DFT results

- trigonal ZnGa3Al2As6 (P31m): r2SCAN average volume per atom 22.7 Å^3/atom
- monoclinic LiSi3B2 (Cm): r2SCAN average volume per atom 12.7 Å^3/atom
- orthorhombic CsSrAsSe4 (Pnma): r2SCAN+rVV10 average volume per atom 32.6 Å^3/atom
- PaGe3 (Pm-3m): r2SCAN average volume per atom 19.2 Å^3/atom
- hexagonal PbPt2GaAl3O11 (P6_3mc): r2SCAN average volume per atom 10.5 Å^3/atom
- cubic ZnHf4S8 (F-43m): r2SCAN+rVV10 average volume per atom 21.1 Å^3/atom
- triclinic NiCr2O7 (P-1): r2SCAN+U average volume per atom 16.4 Å^3/atom
- rhombohedral Au3AsS3 (R3c): r2SCAN+rVV10 average volume per atom 21.4 Å^3/atom
- monoclinic Ir5Ta9O30 (C2): r2SCANh average volume per atom 11.4 Å^3/atom
- Li3Ti3Ta2Co5Ge5 (C2): r2SCAN+rVV10 average volume per atom 13.0 Å^3/atom
- cubic ZrO2: r2SCAN+rVV10 average volume per atom 10.9 Å^3/atom [experiment: volume = 11.34 Å³/atom (diffraction)]
- hexagonal Ni3Sn (P6_3/mmc): r2SCAN average volume per atom 12.5 Å^3/atom [experiment: volume = 12.89 Å³/atom (diffraction)]